formula & symmetry & case & method & remark & highest zone-center phonon frequency [cm-1] & measured \\
\hline
HfLi$_3$CuZn & R3m, No. 160 & - & PBEsol & without LO-TO splitting & 643 & - \\
BaN$_2$ & C2/c, No. 15 & with the lattice vectors of RaN$_2$ & HSE06 & without LO-TO splitting & 1663 & - \\
TiAl3-type Pd3In & I4/mmm & - & PET-OMat-S (machine-learned potential) & without LO-TO splitting & 190 & - \\
AlSb & F-43m & - & PET-OMAD-S (machine-learned potential) & without LO-TO splitting & 310 & highest zone-centre phonon = 319 cm⁻¹ (infrared reststrahlen reflectivity) \\
SrAgO$_2$ & P4/mmm, No. 123 & - & PBEsol & without LO-TO splitting & 564 & - \\
Be$_4$Se$_3$S & Amm2, No. 38 & - & r²SCAN+D3(BJ) & without LO-TO splitting & 589 & - \\
h-BN & P6$_3$/mmc, No. 194 & - & LDA & doubtful: the differences between the cells may be largely numerical noise or rounding; without LO-TO splitting & 1387 & highest zone-centre phonon = 1370 cm⁻¹ (hexagonal, Lorentz oscillator parameters from literature infrared data) \\
Ga$_5$AlP$_4$Sb$_2$ & Pmm2, No. 25 & - & HSE06 & without LO-TO splitting & 417 & - \\
Sr$_2$Ag$_2$NiO$_2$Se$_2$ & I4/mmm, No. 139 & - & PET-OMat-S (machine-learned potential) & without LO-TO splitting & 435 & - \\
GaB$_3$Sb$_2$As$_2$ & Cm, No. 8 & +2% [010] uniaxial strain & r²SCAN & doubtful: differences from other cells or methods may come from unequal k-meshes, smearings or other settings; without LO-TO splitting & 623 & - \\
N$_2$SeS$_2$O$_2$ & C2/c, No. 15 & - & rVV10 & without LO-TO splitting & 1119 & - \\
Na$_2$AgSb & Cmcm, No. 63 & - & PBEsol & without LO-TO splitting & 210 & - \\
In$_2$Ga$_2$AlN$_5$ & I$\bar{4}$m2, No. 119 & - & PBEsol & without LO-TO splitting & 698 & - \\
BaAl$_2$Ge$_2$O$_8$ & P$\bar{3}$, No. 147 & - & r²SCAN & without LO-TO splitting & 1078 & - \\
Ba$_2$SrAs$_2$ & P$\bar{3}$m1, No. 164 & +0.75% equibiaxial strain in (0001) & r²SCAN & without LO-TO splitting & 140 & - \\
Hg2Zn3S4Se & I-4m2 & - & r²SCAN & without LO-TO splitting & 312 & - \\
Sb4Se3 & R-3m & -2% uniaxial strain along [1-100] & r²SCAN+D3(BJ) & without LO-TO splitting & 203 & - \\
infinite-layer CaCuO$_2$ & - & +3% equibiaxial strain in (100) & PBEsol & without LO-TO splitting & 646 & CaCuO2 (infinite-layer, P4/mmm): highest zone-centre phonon = 573 cm⁻¹ (film, 300 K, infrared reflectivity) \\
Ag8CuNi & Cmmm & -1.5% biaxial strain in the (001) plane & EAM (force field) & without LO-TO splitting & 202 & - \\
NiCu$_3$Mg$_2$ & P$\bar{3}$m1, No. 164 & - & r²SCAN & without LO-TO splitting & 281 & - \\
InGa$_5$NPBi$_4$ & Pmm2, No. 25 & - & r²SCAN & without LO-TO splitting & 571 & - \\
Sn$_3$PtS$_7$Te & R3m, No. 160 & - & rev-vdW-DF2 & without LO-TO splitting & 319 & - \\
Sr$_2$ScSbO$_6$ & I4/m, No. 87 & - & r²SCAN+D3(BJ) & without LO-TO splitting & 798 & - \\
RhPtNi$_2$Ge$_2$ & P4mm, No. 99 & - & PBEsol & without LO-TO splitting & 295 & - \\
TaPt$_3$Zn$_2$ & P4/mmm, No. 123 & - & HSE06 & without LO-TO splitting & 206 & - \\
BaScGaTe4 & P-42m & - & MACE-MPA-0 (machine-learned potential) & without LO-TO splitting & 260 & - \\
δ′-Ti$_2$N & - & -3% equibiaxial strain in (100) & PET-OMAD-S (machine-learned potential) & without LO-TO splitting & 735 & - \\
CsKLi$_2$Te$_2$ & P4mm, No. 99 & - & PBEsol & without LO-TO splitting & 322 & - \\
In$_2$PbGeTe$_2$ & Cm, No. 8 & +3% equibiaxial strain in (001) & r²SCAN+rVV10 & doubtful: differences from other cells or methods may come from unequal k-meshes, smearings or other settings; without LO-TO splitting & 219 & - \\
Nb$_3$Co$_2$Cu & P$\bar{3}$m1, No. 164 & +1% [11$\bar{2}$0] uniaxial strain & PBEsol & without LO-TO splitting & 261 & - \\
Ga$_6$AlAsSb$_6$ & Imm2, No. 44 & +0.5% [100] uniaxial strain & PET-OMAD-S (machine-learned potential) & without LO-TO splitting & 318 & - \\
Mg$_2$GeO$_4$ & Cmc2$_1$, No. 36 & - & r²SCAN & without LO-TO splitting & 757 & Mg2GeO4 (Fd-3m): highest zone-centre phonon = 777 cm⁻¹ (powder, Raman) \\